Calculated properties

[hybrid DFT (HSE06)] Ge2TeSe6 [C2/m]: density of states within about 0.2 eV of the Fermi level = 0.092 states/eV per atom
[DFT (LDA)] Pd4Ni [I4/mmm], -1% axial strain in the [110] direction: density of states within about 0.2 eV of the Fermi level = 1.799 states/eV per atom, spin polarisation near the Fermi level = -35.04 %, largest spin moment on one atom = 0.816 μB
[r²SCAN+SOC] Na3ZnF6 [R3] (remark: doubtful: the average over energy may be far from the value at the Fermi level itself, and can even change the other way): density of states within about 0.2 eV of the Fermi level = 1.011 states/eV per atom
[MS-B86bl] LaGa2Si2 [P-3m1]: density of states within about 0.2 eV of the Fermi level = 0.390 states/eV per atom
[hybrid DFT (HSE06)] Mo2GeSi3 [P4mm]: density of states within about 0.2 eV of the Fermi level = 0.047 states/eV per atom, shear modulus (Hill average) = 193.8 GPa, Young's modulus (Hill average) = 448.2 GPa, Poisson's ratio (Hill average) = 0.156, longitudinal speed of sound in a polycrystal = 8.196 km/s, transverse speed of sound in a polycrystal = 5.231 km/s
[DFT (PBEsol)] CaLiAs [I4/mmm]: density of states within about 0.2 eV of the Fermi level = 0.192 states/eV per atom
[DFT (PBEsol)] Zn2CuAl [Cmmm]: density of states within about 0.2 eV of the Fermi level = 0.288 states/eV per atom, mean Fermi velocity = 10.30 10⁵ m/s, shear modulus (Hill average) = 29.57 GPa, Young's modulus (Hill average) = 80.89 GPa, Drude plasma energy (mean over directions) = 8.693 eV, resistivity times mean free path, ρλ (mean over directions) = 7.732 10⁻¹⁶ Ω m²
[WC] CuAgIn4 [P4/mmm]: density of states within about 0.2 eV of the Fermi level = 0.358 states/eV per atom
[DFT (PBEsol)] MoAs [P-6m2], -3% [0001] uniaxial strain, lateral dimensions fixed: density of states within about 0.2 eV of the Fermi level = 0.469 states/eV per atom, mean Fermi velocity = 5.311 10⁵ m/s, Drude plasma energy (mean over directions) = 5.064 eV, Drude plasma energy (in the basal plane) = 4.853 eV, Drude plasma energy (along c) = 5.460 eV, resistivity times mean free path, ρλ (mean over directions) = 11.77 10⁻¹⁶ Ω m²
[TM] Ta4Nb5 [P-3m1], with the lattice vectors of Ta4W5: density of states within about 0.2 eV of the Fermi level = 1.254 states/eV per atom
[DFT (PBEsol)] Hf3Si2 [P4/mbm], (001)-plane biaxial strain: -0.5%: density of states within about 0.2 eV of the Fermi level = 0.708 states/eV per atom, energy relative to the unstrained cell = 0.574 meV/atom, mean in-plane stress, positive in tension = -1.212 GPa
[mBEEF] Ti2TaCu6 [P6/mmm]: density of states within about 0.2 eV of the Fermi level = 0.479 states/eV per atom
[hybrid DFT (HSE06)] BaMgSiSn2 [I-4m2], with the lattice vectors of BaMgGaSn2: density of states within about 0.2 eV of the Fermi level = 0.227 states/eV per atom
[r²SCAN+rVV10] ordered W0.625Mo0.375 [Im-3m] (remark: doubtful): density of states within about 0.2 eV of the Fermi level = 0.442 states/eV per atom
[DFT (r2SCAN)] YAgCu [I4mm]: density of states within about 0.2 eV of the Fermi level = 0.389 states/eV per atom, mean Fermi velocity = 5.943 10⁵ m/s, Drude plasma energy (mean over directions) = 4.692 eV, Drude plasma energy (in the basal plane) = 4.940 eV, Drude plasma energy (along c) = 4.151 eV, resistivity times mean free path, ρλ (mean over directions) = 15.21 10⁻¹⁶ Ω m²
[DFT (LDA)] ScRhGe [P-62m], on the lattice of ScCuGe: density of states within about 0.2 eV of the Fermi level = 0.420 states/eV per atom
[DFT (PBEsol)] BaCuGe3 [I4mm]: density of states within about 0.2 eV of the Fermi level = 0.210 states/eV per atom, Drude plasma energy (mean over directions) = 4.885 eV, Drude plasma energy (in the basal plane) = 5.782 eV, Drude plasma energy (along c) = 2.176 eV, resistivity times mean free path, ρλ (mean over directions) = 21.17 10⁻¹⁶ Ω m², resistivity times mean free path, ρλ (in the basal plane) = 15.40 10⁻¹⁶ Ω m²
[TPSS] Ni2In [Fd-3m]: density of states within about 0.2 eV of the Fermi level = 1.248 states/eV per atom
[MS-PBEl] CoPt [P4/nmm]: density of states within about 0.2 eV of the Fermi level = 0.907 states/eV per atom, mean Fermi velocity = 4.029 10⁵ m/s, spin polarisation near the Fermi level = -60.62 %, largest spin moment on one atom = 1.988 μB [measured: CoPt (P4/mmm): ordered moment = 1.7 μB (powder, for Co, neutron diffraction)]
[DFT (PBEsol)] Zr2WTi3 [R-3m]: density of states within about 0.2 eV of the Fermi level = 1.697 states/eV per atom, shear modulus (Hill average) = 31.38 GPa, Young's modulus (Hill average) = 87.06 GPa, elastic constant C11 = 162.4 GPa, elastic constant C12 = 99.42 GPa, elastic constant C13 = 108.2 GPa
[DFT (r2SCAN)] Ti2GaSn [I-4m2]: density of states within about 0.2 eV of the Fermi level = 0.602 states/eV per atom, mean Fermi velocity = 3.598 10⁵ m/s, Drude plasma energy (mean over directions) = 3.676 eV, Drude plasma energy (in the basal plane) = 3.629 eV, Drude plasma energy (along c) = 3.768 eV, resistivity times mean free path, ρλ (mean over directions) = 14.64 10⁻¹⁶ Ω m²
[rVV10] PtNb2S4Se2 [C2/m]: density of states within about 0.2 eV of the Fermi level = 0.189 states/eV per atom, shear modulus (Hill average) = 22.07 GPa, Young's modulus (Hill average) = 56.80 GPa, Poisson's ratio (Hill average) = 0.287
[DFT (PBEsol)] Sc3GaC [P63/mmc]: density of states within about 0.2 eV of the Fermi level = 0.305 states/eV per atom, shear modulus (Hill average) = 45.73 GPa, Young's modulus (Hill average) = 113.9 GPa, elastic constant C11 = 183.8 GPa, elastic constant C12 = 35.66 GPa, elastic constant C13 = 33.16 GPa
[vdW-DF3-opt2] Sc2RuNi [P4/mmm]: density of states within about 0.2 eV of the Fermi level = 0.425 states/eV per atom
[MS1] WRu [P4/nmm]: density of states within about 0.2 eV of the Fermi level = 0.981 states/eV per atom
[DFT (PBEsol)] MnFe2ZnN [P4/mmm], (110)-plane biaxial strain: +2%: density of states within about 0.2 eV of the Fermi level = 0.831 states/eV per atom, spin polarisation near the Fermi level = -13.39 %, largest spin moment on one atom = 1.490 μB, energy relative to the unstrained cell = 10.08 meV/atom, mean in-plane stress, positive in tension = 7.947 GPa
[AM05] Ge2C [I-4m2]: density of states within about 0.2 eV of the Fermi level = 0.031 states/eV per atom
[r²SCAN+rVV10] HfSnSe2Te2 [P-3m1]: density of states within about 0.2 eV of the Fermi level = 0.138 states/eV per atom
[DFT (LDA)] RuB [I41md]: density of states within about 0.2 eV of the Fermi level = 0.628 states/eV per atom, mean Fermi velocity = 3.204 10⁵ m/s, Drude plasma energy (mean over directions) = 4.752 eV, Drude plasma energy (in the basal plane) = 5.148 eV, Drude plasma energy (along c) = 3.840 eV, resistivity times mean free path, ρλ (mean over directions) = 9.419 10⁻¹⁶ Ω m²
[DFT (r2SCAN)] ordered Hf0.5Zr0.5Mn2 [F-43m]: density of states within about 0.2 eV of the Fermi level = 0.900 states/eV per atom, spin polarisation near the Fermi level = 61.34 %, largest spin moment on one atom = 1.698 μB
[MS-PBEl] ZrWS2Te2 [P3m1]: density of states within about 0.2 eV of the Fermi level = 0.336 states/eV per atom
[hybrid DFT (HSE06)] YTaSbO [P4/nmm]: density of states within about 0.2 eV of the Fermi level = 0.541 states/eV per atom